Within r2SCAN+U, Rb2AlPu3O12 in C2/m is found to have a V/N of 16.4 Å³/atom.

K3Na3MnI8 in R-3m was studied in r2SCAN+U+rVV10, where its V/N equals 38.8 Å³/atom.

KCoHfSe3 in P21/m was studied in r²SCAN, where its V/N equals 24.8 Å³/atom.

Within r²SCAN, PdIrO4 in P2/m is found to have a V/N of 10.7 Å³/atom.

Tl2BiSbTe4 in P2/m was studied in r2SCAN+rVV10, where its V/N equals 34.0 Å³/atom.

Within r²SCAN, NiPd2Cu3 in P4/mmm is found to have a V/N of 12.5 Å³/atom.

C3H6BrLiN2 in P21/c was studied in r2SCAN+rVV10, where its V/N equals 11.6 Å³/atom. Measurements on C3H6BrLiN2 (P21/c) find a volume of 12.48 Å³/atom (200 K, diffraction).

Na2MoF6 in P42/mnm was studied in r2SCAN+U, where its V/N equals 14.1 Å³/atom.

KAg2CeI6 in R-3 was studied in r2SCAN+U, where its V/N equals 45.0 Å³/atom.

Within r²SCAN, Cu3CrSe4 in I-42m is found to have a V/N of 20.7 Å³/atom.

Within r²SCAN, MgPd4In in Cmmm is found to have a V/N of 15.9 Å³/atom.

TlLa3O6 in Cmc21 was studied in r²SCAN, where its V/N equals 16.7 Å³/atom.

YMgGe in Pnma was studied in r²SCAN, where its V/N equals 22.0 Å³/atom.

VWPt4 in P4/mmm was studied in r²SCAN, where its V/N equals 15.0 Å³/atom.

LaMnNiP2 in I-4m2 was studied in r²SCAN, where its V/N equals 17.2 Å³/atom.

La5Pt2Au2 in Cmce was studied in r²SCAN, where its V/N equals 27.9 Å³/atom.

zinc orthoborate (Zn3(BO3)2) in P-1 was studied in r²SCAN, where its V/N equals 11.3 Å³/atom. Experimentally, Zn3(BO3)2 (Cc) has a volume of 11.16 Å³/atom (diffraction).

Y3Co2Al7 in R-3m was studied in r²SCAN, where its V/N equals 18.1 Å³/atom.

RbKMg2Bi2 in P4mm was studied in r2SCAN+rVV10, where its V/N equals 34.2 Å³/atom.

Within r2SCAN+U, SrCu3Rh4O12 in Im-3 is found to have a V/N of 10.4 Å³/atom.

Within r2SCAN+rVV10, C48H20Cl4 in P-1 is found to have a V/N of 10.2 Å³/atom. Measurements on it find a volume of 10.75 Å³/atom (200 K, diffraction).

Mg2CuAu4In in R-3m was studied in r²SCAN, where its V/N equals 17.2 Å³/atom.

Within r2SCAN+U, K4CrO4 in P-1 is found to have a V/N of 18.3 Å³/atom.

Within r²SCAN, CaAg2HfF8 in Pmmm is found to have a V/N of 13.8 Å³/atom.